DFT results

Formula & Symmetry & Method & Volume [Å³/atom] & measured \\
\hline
W₃TcGeAs₅ & Cm & DFT (r2SCAN) & 17.3 & - \\
TaRuH & Pmma & r2SCAN+rVV10 & 11.0 & - \\
NaCaScBr₆ & Cc & r2SCAN+rVV10 & 30.3 & - \\
CsPt₄Al₄ & I4/m & DFT (r2SCAN) & 20.3 & - \\
CdCl₂ (cadmium(II) chloride) & C2/m & r2SCAN+D4 & 24.9 & CdCl2 (R-3m): volume = 24.94 Å³/atom (diffraction) \\
WSiO5 & P4/n & r2SCAN+rVV10 & 11.6 & - \\
MgRh₆As₄ & P6̄m2 & DFT (r2SCAN) & 15.2 & volume = 15.03 Å³/atom (diffraction) \\
NaScZrTe4 & R3m & r2SCAN+rVV10 & 29.3 & - \\
Cs3Mg(PH2)2(PO4) & P-1 & DFT (r2SCAN) & 22.5 & - \\
AcPdP & Immm & DFT (r2SCAN) & 23.0 & - \\
VCr & Pm-3m & DFT (r2SCAN) & 12.8 & - \\
Cs₄Mo₃O₁₀(OH)₂ & Fdd2 & DFT (r2SCAN) & 21.4 & - \\